First-principles data

As measured, unstrained RuAl (CsCl type (B2), Pm-3m) has a density of 7.87 g/cm³ (theoretical density).
Task: estimate the PBEsol result for B2 ruthenium aluminide (Pm-3m) (+1.6% (001) biaxial strain).
Answer: crystal density 7.933 g/cm³, average nearest-neighbour interatomic distance 2.592 Å, distance from aluminum to the closest atom in its first coordination shell 2.592 Å, first-shell Al bond distance (max.) 2.592 Å and strain perpendicular to the (001) plane -1.513 %

Task: estimate the PBEsol result for ordered Li2Te0.75S0.25 (Pm-3m).
Answer: crystal density 3.195 g/cm³, average nearest-neighbour interatomic distance 2.614 Å, a-axis lattice constant 6.253 Å, mean bond length at the S site for 8-fold coordination 2.566 Å and mean bond length at the Te site for 8-fold coordination 2.758 Å

Q: What does PBEsol give for spinel MgRh2O4 (Fd-3m)?
A: The lowest q = 0 optical phonon frequency ν_opt (minus sign if imaginary) is 173.8 1/cm, the mean κ_lat (T = 300 K) is 45.55 W m⁻¹ K⁻¹ and the direction-averaged lattice contribution to the thermal conductivity at 300 K with every element isotopically pure is 45.80 W m⁻¹ K⁻¹.

Q: What does PBE give for B2 CdSc (Pm-3m)?
A: The cell volume per atom is 22.1 Å³/atom.

Q: What does LDA give for AlNbPtRu (P4mm)?
A: The cell volume per atom is 14.5 Å³/atom.

Task: estimate the LDA result for NiAs-type platinum monobismuthide (P63/mmc).
Answer: DOS within ~0.2 eV of E_F 0.457 states/eV per atom and mean carrier speed at the Fermi energy 8.997 10⁵ m/s

Experimentally, HfN (Fm-3m) has a C44 of 150 GPa (295 K, neutron scattering), a Poisson's ratio of 0.25 (cubic) and a Debye temperature of 291 K (NaCl type, 298 K, diffraction, X-ray Debye-Waller factors).
Q: What does LDA give for rock-salt HfN (Fm-3m)?
A: The c44 is 127.1 GPa, the Poisson's ratio (Hill) is 0.259, the longitudinal sound velocity v_l (polycrystalline) is 6.166 km/s, the transverse acoustic velocity v_T in polycrystalline form is 3.515 km/s and the θ_D from elastic constants is 521.0 K.

Task: estimate the HSE06 result for Cd2SSe (P3m1).
Answer: calculated band gap E_g 1.77 eV

Q: What does PBEsol0 give for GaN3ScY (P3m1) (-2.25% (0001) biaxial strain)?
A: The calculated min. direct gap is 3.431 eV.

When unstrained SiC (3C, F-43m) is measured, the Debye temperature is 1200 K (quoted as acoustic-phonon Debye temperature, approximate). When unstrained SiC (cubic, F-43m) is measured, the longitudinal speed of sound is 11.2 km/s. When unstrained SiC (phase not stated) is measured, the transverse speed of sound is 7.27 km/s (approximate).
Task: estimate the PBEsol result for zincblende silicon carbide (+2% uniaxial strain parallel to [001]).
Answer: longitudinal sound velocity v_l (polycrystalline) 12.01 km/s, transverse acoustic velocity v_T in polycrystalline form 7.609 km/s and θ_D from elastic constants 1140 K

Task: estimate the Stillinger-Weber (force field) result for ordered Cd0.5Hg0.5S (P-4m2).
Answer: mixing energy relative to HgS and CdS in the F-43m structure 0.052 meV atom⁻¹

Q: What does PBEsol give for Al5Ta3 (P4/mmm)?
A: The cell volume per atom is 16.0 Å³/atom.